Computed values

compound & symmetry & case & functional & remark & highest zone-center phonon [cm⁻¹] & observed \\
\hline
LiScAuAl & F-43m & - & HSE06 & without LO-TO splitting & 380 & - \\
Cs2KRbCa4Sb4 & I4mm & - & r²SCAN & without LO-TO splitting & 225 & - \\
ordered BiSbS0.5Se0.5Te2 & Cm & -2% uniaxial strain along [001] & rVV10 & without LO-TO splitting & 200 & - \\
WNi2 & Immm & - & SevenNet-0 (machine-learned potential) & without LO-TO splitting & 218 & - \\
Ag2CdSnTe4 & I-42m & - & PBEsol & without LO-TO splitting & 179 & - \\
LiIn3 & I4/mmm & - & r²SCAN & without LO-TO splitting & 223 & - \\
rhombohedral MoS2 & - & +3% uniaxial strain along [11-20] & SevenNet-0+D3(BJ) (machine-learned potential) & without LO-TO splitting & 420 & unstrained MoS2 (P63/mmc): highest zone-centre phonon 470 cm⁻¹ (300 K, infrared reflectivity) \\
ordered LuCl1.5I1.5 & P-6 & on the lattice of La2Cl3I3 & PBEsol & without LO-TO splitting & 216 & - \\
ordered In0.2Al0.8Sb0.2As0.8 & R3m & +0.5% biaxial strain in the (11-20) plane & r²SCAN & without LO-TO splitting & 376 & - \\
Ba9Te2Se & C2/m & - & r²SCAN & without LO-TO splitting & 110 & - \\
ScInW2N6 & Pm & - & SevenNet-0 (machine-learned potential) & without LO-TO splitting & 828 & - \\
TiRhCoZn & F-43m & at 20 GPa & r²SCAN & without LO-TO splitting & 295 & - \\
In2PbBr2I2 & C2/m & +1.6% biaxial strain in the (100) plane & r²SCAN & without LO-TO splitting & 113 & - \\
ordered Cs0.5Rb0.5VN2 & F-43m & +2% uniaxial strain along [110], other dimensions held & PET-OMAD-S (machine-learned potential) & without LO-TO splitting & 1026 & - \\
Y10PN & P2/m & +1% biaxial strain in the (001) plane & PET-OMat-S (machine-learned potential) & without LO-TO splitting & 366 & - \\
MgSeO4 & I-4 & - & MACE-MPA-0 (machine-learned potential) & without LO-TO splitting & 851 & - \\